{"compound": "ordered W0.5Mo0.5SSe", "space_group": "P3m1", "system": "under uniaxial strain of +2% in the [11-20] direction, other dimensions fixed", "method": "LDA", "directionally averaged hole effective mass (harmonic mean) [mₑ]": 0.723, "energy difference ΔE with respect to the unstrained lattice [meV/atom]": 4.931, "uniaxial stress σ (positive in tension) [GPa]": 4.193}
{"compound": "yttrium scandium gallium nitride Y2Sc2GaN5", "space_group": "Cm", "method": "LAK", "remark": "doubtful: it includes the strain energy of another functional's geometry", "formation energy from the elements [eV/atom]": -1.51}
{"compound": "tungsten chromium nitride WCr3N4", "space_group": "P-6m2", "method": "MACE-MPA-0 (machine-learned potential)", "bulk modulus B [GPa]": 280}
{"compound": "O3-potassium chromium disulfide", "system": "ε_biax = -1.2% in the (0001) plane", "method": "r²SCAN", "net spin moment [μB/atom]": 0.75}
{"compound": "Be2C", "space_group": "Fm-3m", "method": "MACE-MPA-0 (machine-learned potential)", "remark": "without LO-TO splitting", "top zone-centre optical mode [cm^-1]": 599}
{"compound": "ordered Hf0.5Ti0.5SSe", "system": "ultrathin sheet, +1% uniaxial strain along the shortest lattice vector", "method": "HSE", "CBM depth below vacuum [eV]": 5.13}
{"compound": "ordered Ge0.75Si0.25", "space_group": "P63mc", "system": "under +4.5% shear between [0001] and [1-100]", "method": "GGA-PBEsol", "nearest-neighbor distance averaged over all atoms [Å]": 2.418, "shortest Si nearest-neighbour distance [Å]": 2.407, "longest Si–neighbour distance in the first coordination sphere [Å]": 2.436}
{"compound": "KBi2 intermetallic", "space_group": "Fd-3m", "method": "LDA", "formation energy from the elements [eV/atom]": -0.36}
{"compound": "scandium tin oxide Sc2Sn2O7", "space_group": "Fd-3m", "method": "rigid-ion Morse (force field)", "V/N [Å³/atom]": 12.2}
{"compound": "OsFeNi6", "space_group": "C2/m", "method": "MACE-MPA-0 (machine-learned potential)", "V/N [Å³/atom]": 11.6}
{"compound": "SiGe", "space_group": "P21/m", "system": "-1% biaxial strain in the (001) plane", "experiment": "Si0.5Ge0.5 (diamond-type random alloy, Fd-3m): highest zone-centre phonon 490 cm⁻¹ (film, 300 K, Raman scattering)", "method": "MACE-MPA-0 (machine-learned potential)", "remark": "without LO-TO splitting", "top zone-centre optical mode [cm^-1]": 419}
{"compound": "BaSrZrNbO6", "space_group": "F-43m", "system": "-0.8% biaxial strain in the (110) plane", "method": "GGA-PBEsol", "DOS within ~0.2 eV of EF [states/eV per atom]": 0.200, "energy difference ΔE with respect to the unstrained lattice [meV/atom]": 1.869, "average in-plane stress (σxx + σyy)/2 (tensile > 0) [GPa]": -2.591}
{"compound": "GST-124", "system": "ultrathin sheet", "method": "GGA-PBE", "min. optical phonon freq. at Γ (imag. as negative) [cm^-1]": 27.56}
{"compound": "AlLaO6SrTi", "space_group": "F-43m", "method": "GGA-PBEsol", "shear modulus (VRH average) [GPa]": 121.0, "Young's modulus (Voigt–Reuss–Hill average) [GPa]": 300.8, "C11 [GPa]": 337.6, "C12 [GPa]": 123.2, "C44 [GPa]": 131.3}
{"compound": "H6Li2O10SSe", "space_group": "P1", "method": "GGA-PBEsol", "static dielectric constant": 6.2}
{"compound": "dicopper selenide", "space_group": "Pn-3m", "method": "LDA", "C11 [GPa]": 67.93, "C12 [GPa]": 68.91, "C44 [GPa]": -3.12}
{"compound": "NiCu2 intermetallic", "space_group": "Fm-3m", "method": "GGA-PBEsol", "formation energy from the elements [eV/atom]": 0.50}
{"compound": "ruthenium cobalt silicide RuCo3Si8", "space_group": "R-3m", "method": "GGA-PBEsol", "V/N [Å³/atom]": 13.0}
{"compound": "ordered Ga0.5Al0.5N", "space_group": "P3m1", "system": "biaxially strained by +4.5% in the (0001) plane, cell otherwise fixed", "method": "PBE+D3(BJ)", "remark": "doubtful: it includes the strain energy of another functional's geometry", "energy difference ΔE with respect to the unstrained lattice [meV/atom]": 53.80}
{"compound": "Ni4AuCuSn2", "space_group": "R-3m", "method": "MACE-MPA-0 (machine-learned potential)", "min. optical phonon freq. at Γ (imag. as negative) [cm^-1]": 67.72}
{"compound": "ordered Ba0.5Sr0.5RuO3", "space_group": "P4/mmm", "system": "ε_biax = -0.5% in the (100) plane", "method": "GGA-PBEsol", "remark": "doubtful", "net spin moment [μB/atom]": 0.34}
{"compound": "sodium antimony hexafluoride", "space_group": "Fm-3m", "method": "GGA-PBE", "conduction-band effective mass [mₑ]": 0.90}
{"compound": "ordered HgS0.5Se0.5", "space_group": "P3m1", "system": "+2% [0001] uniaxial strain", "method": "vdW-DF", "theoretical energy gap [eV]": 0.00}
{"compound": "TiMo", "space_group": "Cmmm", "system": "+1% biaxial strain in the (001) plane, other dimensions held", "method": "GGA-PBE", "DOS within ~0.2 eV of EF [states/eV per atom]": 1.216, "Fermi velocity averaged over the Fermi surface [10⁵ m/s]": 4.357, "energy difference ΔE with respect to the unstrained lattice [meV/atom]": 3.106, "average in-plane stress (σxx + σyy)/2 (tensile > 0) [GPa]": 3.715}
{"compound": "CdMn2ZnSe4", "space_group": "Pm", "method": "HSE", "remark": "not the ground state", "theoretical energy gap [eV]": 1.52}
{"compound": "indium aluminum nitride InAl5N6", "space_group": "P3m1", "system": "at a pressure of 15 GPa", "method": "HSE06@PBE", "theoretical minimum direct band gap [eV]": 2.778}
{"compound": "barium silver zirconium telluride BaAg2ZrTe4", "space_group": "Cmm2", "method": "B3LYP", "theoretical energy gap [eV]": 2.39}
{"compound": "ordered Ga0.5Al0.5P0.5Sb0.5", "space_group": "Pmm2", "method": "LDA", "shear modulus (VRH average) [GPa]": 38.72, "Young's modulus (Voigt–Reuss–Hill average) [GPa]": 97.72, "νH": 0.262, "estimated Vickers hardness (empirical correlation) [GPa]": 5.847, "aggregate compressional wave velocity VP [km/s]": 5.275}
{"compound": "α-quartz SiO2", "space_group": "P3221", "system": "+1% uniaxial strain along [0001]", "method": "GGA-PBEsol", "avg. transverse strain εT [%]": -0.112}
{"compound": "zirconium niobium carbide ZrNb3C4", "space_group": "R-3m", "system": "ε_biax = +2% in the (0001) plane", "method": "LDA", "DOS within ~0.2 eV of EF [states/eV per atom]": 0.340}
{"compound": "Co2AgAl", "space_group": "P-6m2", "method": "EAM (force field)", "bulk modulus B [GPa]": 127}
{"compound": "BaO8P2Sn", "space_group": "C2/m", "system": "+0.8% [001] uniaxial strain", "method": "GGA-PBEsol", "energy difference ΔE with respect to the unstrained lattice [meV/atom]": 0.313, "uniaxial stress σ (positive in tension) [GPa]": 0.848}